First-principles data

B6P (R-3m, #166) was studied in r²SCAN0, where its average volume per atom equals 8.6 Å³ per atom.
LiSrAlF6 (P-31c) was studied in MS2, where its average volume per atom equals 12.7 Å³ per atom.
Mn7SiO12 (I41/acd, #142) was studied in HSE06 hybrid DFT, where its average volume per atom equals 10.4 Å³ per atom. Experimentally, Mn7SiO12 (I41/acd) has a volume of 10.19 Å³/atom (diffraction).
Within MS2, delafossite CuCrO2 is found to have an average volume per atom of 10.8 Å³ per atom. In the lab, it shows a volume of 10.91 Å³/atom (diffraction).
Within MS2, baddeleyite (ZrO2) is found to have an average volume per atom of 11.8 Å³ per atom. Experimentally, it has a volume of 11.73 Å³/atom (298 K, diffraction).
CsLu7S11 (Cmce, #64) was studied in HSE06+D3, where its average volume per atom equals 24.4 Å³ per atom. Experiment gives it a volume of 25.13 Å³/atom (293 K, diffraction).
chalcopyrite CdGeAs2 (I-42d, #122) was studied in r²SCAN+rVV10, where its average volume per atom equals 24.9 Å³ per atom.
GdPt (Pnma) was studied in vdW-DF3-opt2, where its average volume per atom equals 22.4 Å³ per atom. In the lab, it shows a volume of 22.25 Å³/atom (diffraction).
Within B3LYP, Cu2Sb (P4/nmm, #129) is found to have an average volume per atom of 17.5 Å³ per atom. Experimentally, it has a volume of 16.28 Å³/atom (diffraction).
Within SCAN, Rh2VSn (I4/mmm) is found to have an average volume per atom of 15.0 Å³ per atom. When it is measured, the volume is 15.04 Å³/atom (diffraction).
Within revTPSS, Bi12SiO20 (I23, #197) is found to have an average volume per atom of 15.6 Å³ per atom. Experiment gives it a volume of 15.63 Å³/atom (diffraction).
beta-pyrochlore CsOs2O6 was studied in BLYP, where its average volume per atom equals 15.4 Å³ per atom.
Within rev-vdW-DF2, CsCuZrS3 (Cmcm) is found to have an average volume per atom of 23.5 Å³ per atom.
tetragonal scheelite BiVO4 was studied in PBE0, where its average volume per atom equals 12.7 Å³ per atom. Measurements on BiVO4 (Pbcn) find a volume of 13.51 Å³/atom (diffraction).
Within r2SCAN meta-GGA, alpha-WSi2 is found to have an average volume per atom of 13.4 Å³ per atom. Experiment gives it a volume of 13.48 Å³/atom (diffraction).
orthorhombic perovskite SmScO3 was studied in BEEF-vdW, where its average volume per atom equals 13.0 Å³ per atom. In the lab, it shows a volume of 12.70 Å³/atom (diffraction).
Within rev-vdW-DF2, BiTeI (P3m1, #156) is found to have an average volume per atom of 38.3 Å³ per atom.
Within RPBE, Cu3SbSe4 (I-42m) is found to have an average volume per atom of 24.3 Å³ per atom. As measured, it has a volume of 22.59 Å³/atom (diffraction).
Within MS2, B1 LaS is found to have an average volume per atom of 25.1 Å³ per atom. In experiments on it, the volume is 24.24 Å³/atom (diffraction).
cotunnite-type PbBr2 was studied in AM05, where its average volume per atom equals 58.0 Å³ per atom. Experimentally, it has a volume of 30.32 Å³/atom (diffraction).
Zn2In2S5 (R3m, #160) was studied in r²SCAN+D4, where its average volume per atom equals 21.8 Å³ per atom. Measurements on Zn2In2S5 (R3m) find a volume of 22.00 Å³/atom (diffraction).
Within vdW-DF2, Na2O2 (P-62m) is found to have an average volume per atom of 12.8 Å³ per atom. In experiments on Na2O2 (P-62m), the volume is 12.48 Å³/atom (diffraction).
Within PBE+D3, B20 OsSi is found to have an average volume per atom of 13.3 Å³ per atom. In the lab, it shows a volume of 13.22 Å³/atom (diffraction).
Zn2PN3 (Cmc21) was studied in DFT (PBEsol), where its average volume per atom equals 10.4 Å³ per atom.